{"formula": "o-hafnia", "sg": "Pca2_1", "case": "+2% equibiaxial strain in (100), other strain components zero", "lab value": "unstrained HfO2 (monoclinic, P21/c): smallest direct gap 5.61 eV (powder, 300 K, diffuse reflectance)", "xc": "DD-RSH-CAM", "calculated smallest direct gap [eV]": 7.318}
{"formula": "BeZnS2", "sg": "P-4m2", "case": "+3% (001) biaxial strain", "xc": "HSE06", "calculated smallest direct gap [eV]": 4.149}
{"formula": "InGaAlAs3", "sg": "P3m1", "case": "uniaxially strained by -3% along [0001]", "xc": "SCAN0", "calculated smallest direct gap [eV]": 1.788}
{"formula": "CaSr2As2", "sg": "P-3m1", "xc": "GW (G0W0@r2SCAN)", "calculated smallest direct gap [eV]": 1.473}
{"formula": "Li2Ga2S3Se", "sg": "C2", "xc": "SCAN", "calculated smallest direct gap [eV]": 3.272}
{"formula": "YSI", "sg": "R-3m", "xc": "r2SCAN+D3(BJ)", "calculated smallest direct gap [eV]": 3.102}
{"formula": "Na4ZnSb2", "sg": "R-3m", "xc": "HSE06", "calculated smallest direct gap [eV]": 1.508, "hole mass (harmonic mean over directions) [m_e]": 0.566}
{"formula": "InGaN2", "sg": "R-3m", "case": "P = 3 GPa", "lab value": "In0.5Ga0.5N (alloy, wurtzite, P63mc): band gap 1.75 eV (film, 295 K, optical absorption)", "xc": "HSE06", "calculated smallest direct gap [eV]": 1.927}
{"formula": "titanium dioxide", "sg": "P2_1/c", "case": "with the lattice vectors of HfO2", "lab value": "unstrained TiO2 (anatase, I41/amd): smallest direct gap 3.5 eV", "xc": "HSE06", "remark": "doubtful: a control may not isolate what it is meant to, or may not be quite as described", "calculated smallest direct gap [eV]": 4.236}
{"formula": "InGaAlSb3", "sg": "Cm", "xc": "B1WC", "calculated smallest direct gap [eV]": 0.945}
{"formula": "SrCa5Sb3At3", "sg": "Cm", "case": "P = 6 GPa", "xc": "WC", "calculated smallest direct gap [eV]": 1.134}
{"formula": "lutetium oxysulfide", "sg": "P-3m1", "lab value": "band gap 4.48 eV (powder, diffuse reflectance)", "xc": "HSE06", "calculated smallest direct gap [eV]": 4.234}
{"formula": "RbCs2TeH", "sg": "P4/mmm", "xc": "LDA", "calculated smallest direct gap [eV]": 1.540}
{"formula": "β-cristobalite silica", "sg": "I-42d", "case": "uniaxially strained by +1% along [100]", "lab value": "unstrained SiO2 (P42/mnm): optical gap 8.75 eV (single crystal, 290 K, optical absorption threshold)", "xc": "HSE06", "calculated smallest direct gap [eV]": 7.533}
{"formula": "barium fluorosilicate", "sg": "R-3m", "xc": "MS0", "calculated smallest direct gap [eV]": 8.657}
{"formula": "In2Ga3AlP6", "sg": "Pmm2", "case": "on the lattice of In2Ga3AlAs6", "xc": "HSE06", "calculated smallest direct gap [eV]": 1.416}
{"formula": "Sc2Se2Te", "sg": "Immm", "case": "+1.5% (100) biaxial strain", "xc": "HSE06", "calculated smallest direct gap [eV]": 2.095}
{"formula": "Rb2Pt", "sg": "Fm-3m", "xc": "HSE06", "calculated smallest direct gap [eV]": 2.361}
{"formula": "In5NP3As", "sg": "Imm2", "xc": "HISS+SOC", "calculated smallest direct gap [eV]": 0.883, "hole mass (harmonic mean over directions) [m_e]": 0.171}
{"formula": "beryllium selenide", "sg": "P4_2/mnm", "case": "uniaxially strained by +1% along [001]", "lab value": "unstrained BeSe (zincblende, F-43m): smallest direct gap 5.5 eV (direct gap at zone centre)", "xc": "HSE06", "calculated smallest direct gap [eV]": 4.171, "energy relative to the unstrained cell [meV/atom]": 0.750, "uniaxial stress, positive in tension [GPa]": 1.393}
{"formula": "NaLiCuPS4", "sg": "I-4", "case": "+1.6% (001) biaxial strain", "xc": "r2SCAN+D3(BJ)", "calculated smallest direct gap [eV]": 2.059}
{"formula": "SbSe2S3F", "sg": "P1", "case": "with the lattice vectors of AsSe2S3F", "xc": "HISS", "calculated smallest direct gap [eV]": 1.909}
{"formula": "InGaP2", "sg": "P3m1", "case": "P = 1 GPa", "lab value": "InGaP2 (alloy, F-43m) at ambient pressure: band gap 1.9 eV (295 K)", "xc": "OFR2", "calculated smallest direct gap [eV]": 0.840}
{"formula": "Cd4SSe3", "sg": "R3m", "case": "+1% (0001) biaxial strain", "xc": "HISS", "calculated smallest direct gap [eV]": 1.956, "energy relative to the unstrained cell [meV/atom]": 1.665, "mean in-plane stress, positive in tension [GPa]": 0.960}